Simulation summary

[WC] Al3InO8Zn2 (R-3m) (remark: doubtful: it includes the strain energy of another functional's geometry): formation energy = -2.4 eV/atom
[PBEsol] ScAlN2 (P-4m2), at 4.5 GPa: theoretical smallest direct gap = 2.848 eV
[revTPSS] anti-CdI2-type Ti2O (P-3m1): volume = 12 Å³/atom
[rigid-ion Morse (force field)] GeO4Sn (Cmmm): volume = 11 Å³/atom
[r2SCAN] ZrAsSe (Immm): lowest optical phonon at the zone centre (negative if imaginary) = 104.2 cm⁻¹
[PET-OMAD-S (machine-learned potential)] Si2Sn (I-4m2), pressure: 6 GPa: volume = 23 Å³/atom
[PET-MAD-S 1.6 (machine-learned potential)] RuSi (Cmcm): formation energy = -0.1 eV/atom [experimental value: RuSi (phase not stated): formation enthalpy -84.5 kJ/mol (298 K)]
[HSE06] Ga2YZn2 (I4/mmm): lowest optical phonon at the zone centre (negative if imaginary) = 78.70 cm⁻¹
[HSE12+SOC] Cd3Se2Te3Zn2 (Imm2), +2% biaxial strain parallel to (010), zero out-of-plane strain: theoretical smallest direct gap = 1.345 eV, energy relative to the unstrained cell = 7.872 meV/atom, mean in-plane stress, positive in tension = 2.021 GPa
[PBEsol] Ba2HfP4Zr (P2/m): mean distance from the Ba site to its 6 nearest neighbours = 3.127 Å
[r²SCAN+D4] BrCl2I (P-1), pressure: 8 GPa: volume = 24 Å³/atom
[PET-MAD-S 1.6 (machine-learned potential)] CdLaY2 (P4/mmm) (remark: without LO-TO splitting): highest zone-center phonon = 126 cm-1
[optB88-vdW] AlB2-type B2W: volume = 9 Å³/atom [experimental value: volume 8.03 Å³/atom (diffraction)]
[PBEsol] Zr4CN3 (R-3m), at 9 GPa: volume = 12 Å³/atom
[r2SCAN] AsInNa2Te4 (P2/m): electron effective mass = 0.27 m_e
[r2SCAN] GaN2Sc (P3m1), uniaxial strain ∥ [1-100]: -4.5%, transverse dimensions constant: theoretical smallest direct gap = 2.856 eV